DFT results

Compound; Symmetry; Method; V/N [Å³ per atom]; measured
HfAgAu6; C2/m; DFT-r2SCAN; 17.8; -
Sn₂Ag₂Ba; I4/mmm, no. 139; DFT-r2SCAN; 27.2; volume 26.26 Å³/atom (diffraction)
Mn₅WTa₄; P4/mmm, no. 123; DFT-r2SCAN; 13.9; -
AlPd₈P₂; C2/m, no. 12; DFT-r2SCAN; 14.7; -
Mo₆CaSe₈; R-3, no. 148; DFT-r2SCAN; 21.1; -
Sc₄YSb₅; Immm, no. 71; r²SCAN+rVV10; 26.1; -
Zn₂Ir₄Ba₃; C2/m, no. 12; DFT-r2SCAN; 24.3; -
CuPdLa₂Si₂; P-6m2, no. 187; DFT-r2SCAN; 22.1; -
GaInFeO₄; Imma, no. 74; r²SCAN+U; 11.6; -
PbCu₂Te₂O₆Cl₂; P2₁, no. 4; DFT-r2SCAN; 16.9; -
TiNi4Al5; P4/mmm; DFT-r2SCAN; 12.6; -
NiRh3Ir3; P63/m; DFT-r2SCAN; 13.6; -
Pt₂Ir₂Ni₃; C2/m, no. 12; DFT-r2SCAN; 13.2; -
Al₄Tc; Cm, no. 8; DFT-r2SCAN; 15.1; -
CrCoNaF₆; P-31c, no. 163; r²SCAN+U; 12.6; -
Mn2Ge; P-62m; DFT-r2SCAN; 14.1; -
CsZn2UCl8; R-3; r²SCAN+U; 29.4; -
Ag₂Sr₂Ba; P4/mbm, no. 127; DFT-r2SCAN; 36.1; -
Sr₆HoScB₆O₁₈; R-3, no. 148; DFT-r2SCAN; 12.5; -
GaRh₄Sc₂Ge; P4/mmm, no. 123; DFT-r2SCAN; 14.8; -
MgGeIrO6; P-31c; DFT-r2SCAN; 10.6; -
Tl₃IBr₂; P-3m1, no. 164; r²SCAN+rVV10; 37.8; -
Nb5Ru6Sb; Immm; DFT-r2SCAN; 15.8; -
antiperovskite PbLa₃C; -; DFT-r2SCAN; 28.8; -
Ga₃CuSr; Cmcm, no. 63; DFT-r2SCAN; 19.6; -
Ag₂H₃F₆; C2/c, no. 15; DFT-r2SCAN; 14.7; -
CoErGe; Pnma, no. 62; DFT-r2SCAN; 17.2; -
Rh₂Sc₂O₇; Fd-3m, no. 227; DFT-r2SCAN; 10.7; -
PtCs₂I₄; I4/mmm, no. 139; r²SCAN+rVV10; 48.8; -
BiAg₅Se₅; C2/m, no. 12; DFT-r2SCAN; 23.4; -
Lu(CO₃)(OH); P2₁2₁2₁, no. 19; DFT-r2SCAN; 9.9; -
Ga₃NiLa₃Ge₂; P-62m, no. 189; DFT-r2SCAN; 22.2; -